Within r2SCAN+U, Na2CuFeF7 in Cc, #9 is found to have a dE_g/dP of -13.3 meV/GPa, a calculated band gap volume deformation potential of 0.74 eV, a calculated V(∂Eg^dir/∂V) of 0.74 eV, a fractional change in magnetic moment per fractional change in volume of 0.01 and a bulk modulus (K) of 55.8 GPa.

Within DFT (r2SCAN), AgRhSe2 in P6_3/mmc, #194 is found to have a dE_g/dP of -21.9 meV/GPa, a calculated band gap volume deformation potential of 1.67 eV, a calculated V(∂Eg^dir/∂V) of 1.60 eV and a bulk modulus (K) of 76.3 GPa.

cubic Na3PSe4 in I-43m was studied in DFT (r2SCAN), where its dE_g/dP equals -95.9 meV/GPa, its calculated band gap volume deformation potential equals 2.24 eV, its calculated V(∂Eg^dir/∂V) equals 2.24 eV and its bulk modulus (K) equals 23.3 GPa.

Within r2SCAN+rVV10, digallium pentatelluride in I4/m, #87 is found to have a dE_g/dP of -93.4 meV/GPa, a calculated band gap volume deformation potential of 2.16 eV, a calculated V(∂Eg^dir/∂V) of 2.78 eV and a bulk modulus (K) of 23.1 GPa.

CuNbS2 in P6_3/mmc, #194 was studied in DFT (r2SCAN), where its dE_g/dP equals -23.4 meV/GPa, its calculated band gap volume deformation potential equals 2.32 eV, its calculated V(∂Eg^dir/∂V) equals -0.10 eV and its bulk modulus (K) equals 99.3 GPa.

CaHf(AsO4)2 in I-4m2, #119 was studied in DFT (r2SCAN), where its dE_g/dP equals 41.5 meV/GPa, its calculated band gap volume deformation potential equals -6.19 eV, its calculated V(∂Eg^dir/∂V) equals -6.01 eV and its bulk modulus (K) equals 149 GPa.

Sr2AgAs in Fm-3m was studied in r2SCAN+rVV10, where its dE_g/dP equals -19.8 meV/GPa, its calculated band gap volume deformation potential equals 0.85 eV, its calculated V(∂Eg^dir/∂V) equals -1.76 eV and its bulk modulus (K) equals 43.2 GPa.

Within DFT (r2SCAN), MgS2 in Pa-3, #205 is found to have a dE_g/dP of 12.4 meV/GPa, a calculated band gap volume deformation potential of -0.83 eV, a calculated V(∂Eg^dir/∂V) of 1.17 eV and a bulk modulus (K) of 66.4 GPa.

BaAl2Te2Se2 in Cccm, #66 was studied in r2SCAN+rVV10, where its dE_g/dP equals -11.2 meV/GPa, its calculated band gap volume deformation potential equals 0.30 eV, its calculated V(∂Eg^dir/∂V) equals -0.27 eV and its bulk modulus (K) equals 27.1 GPa.

Experiment gives K2PtBr6 (Fm-3m) a bulk modulus of 15.2 GPa (Brillouin scattering / ultrasonics). cubic potassium hexabromoplatinate(IV) was studied in r2SCAN+rVV10, where its dE_g/dP equals -116 meV/GPa, its calculated band gap volume deformation potential equals 2.32 eV, its calculated V(∂Eg^dir/∂V) equals 2.24 eV and its bulk modulus (K) equals 19.9 GPa.

Within DFT (r2SCAN), Na3IrH6 in Pnma is found to have a dE_g/dP of 45.6 meV/GPa, a calculated band gap volume deformation potential of -1.44 eV, a calculated V(∂Eg^dir/∂V) of -1.43 eV and a bulk modulus (K) of 31.5 GPa.

Within r2SCAN+rVV10, C24H24CoN6O4 in P-1, #2 is found to have a dE_g/dP of -23.8 meV/GPa, a calculated band gap volume deformation potential of 0.38 eV, a calculated V(∂Eg^dir/∂V) of 0.32 eV, a fractional change in magnetic moment per fractional change in volume of 0.00 and a bulk modulus (K) of 16.1 GPa.